DFT results

Calculations on the (010) HfZr$_{2}$N surface in Immm (8.8 Å film) with r²SCAN+SOC yield an electron work function of 3.40 eV. With rev-vdW-DF2, we obtain for a sheet of GST-124 in Pbam (2 layers) an electron affinity (EA) of 4.23 eV. Calculations on Sc$_{5}$PtIn$_{4}$ in P4/mmm with HSE12s yield a D(E) averaged from about 0.2 eV below to about 0.2 eV above E$_{F}$ of 0.571 states/eV per atom. Calculations on WTi$_{2}$SiC$_{4}$ in P3m1 with GGA-PBEsol yield a lowest ω$_{opt}$(Γ) (< 0 if imaginary) of 88.47 cm^-1. Experiment gives MgTiO3 (R-3) a volume of 10.25 Å³/atom (diffraction). With r²SCAN+D3(BJ), we obtain for LiNbO3-type MgTiO3 in R3c an atomic volume of 10.1 A^3/atom. Calculations on a neutral Ni-on-Al antisite (14-fold site) in MgNi4Al8 in C2/m (26-atom cell) with r²SCAN yield a mean radial shift ⟨Δr⟩ of the defect's first neighbours (negative if inward) of -0.048 Å and a max. displacement of host atoms of 0.294 Å. With GGA-PBEsol, we obtain for the (001) yttrium disulfide surface in P2$_{1}$/c (7.7 Å film) an ionization energy of 6.23 eV. Calculations on YAgSSe in P2$_{1}$ with LDA (remark: doubtful: it includes the strain energy of another functional's geometry) yield an enthalpy of formation of -1.32 eV per atom. Calculations on neutral Cd on the Ge site (next to 6 Cd and 3 Yb) in YbCdGe in P31m (27-atom cell) with r²SCAN yield a D(E) averaged from about 0.4 eV below to about 0.4 eV above E$_{F}$ of 0.213 states/eV per atom. With r²SCAN, we obtain for Cs$_{3}$Ag$_{3}$P$_{2}$ in R$\bar{3}$m a length of lattice vector a of 6.394 Å and a c-axis lattice parameter of 21.60 Å. Calculations on the (001) MgZnTe$_{2}$ surface in Pnma (11.5 Å film) with N12-SX yield an ionization energy of 5.16 eV. With HSE, we obtain for the (110) Ru$_{4}$RhAl$_{5}$ surface in P4/mmm (8.4 Å film) a calculated energy band gap of 0.00 eV.